Calculated properties

Au3AsS4 (Pmn21) by DFT-PBEsol => computed energy band gap 0.20 eV
Cu3In2Sn (#38) by BEEF-vdW => computed energy band gap 0.00 eV
Ag7Al (#2) by hybrid DFT (HSE06) => computed energy band gap 0.00 eV
IrSi2 (#225) by hybrid DFT (HSE06) => computed energy band gap 0.00 eV
Sr2YO3 (#164), ordered P3m1 structure with 17% unlike-atom pairs by DFT (r2SCAN) => computed energy band gap 0.00 eV
LaRhGa (#189) by BEEF-vdW => computed energy band gap 0.00 eV
NpAs2 (Cmce) by DFT (LDA) => computed energy band gap 0.00 eV
Ga3AlN3P (#44), ordered Cm structure with 42% unlike-atom pairs by HSE12 => computed energy band gap 0.58 eV
N (#20), at p = 2 GPa by r2SCAN+D4 => computed energy band gap 7.38 eV; vs experiment: N2 (Pa-3): optical gap 8.5 eV (film, 6 K, VUV absorption)
VRh3 (Pm-3m), +2.4% biaxial strain in the (111) plane by M06-SX => computed energy band gap 0.00 eV
NiCN2 (P63/mmc) by OFR2 => computed energy band gap 0.00 eV
scheelite-type LuVO4 (#88) by DD-RSH-CAM => computed energy band gap 5.55 eV; vs experiment: LuVO4 (I41/amd): optical gap 3.76 eV (at an unstated temperature, by optical absorption, on a single crystal)
InB2N3 (#176), at p = 3 GPa by B1WC => computed energy band gap 2.71 eV
chalcopyrite CuGaS2, uniaxial [110] strain of -3% by SCAN0 => computed energy band gap 3.14 eV; vs experiment: unstrained CuGaS2 (I-42d): band gap 2.53 eV
Rb2CaMgSb2 (P-4m2), +1% uniaxial strain along [001] by SCAN0 => computed energy band gap 2.63 eV
triclinic double perovskite Sr2MgMoO6 by MS-PBEl => computed energy band gap 2.51 eV; vs experiment: optical gap 2.7 eV (at room temperature, from the onset of optical absorption)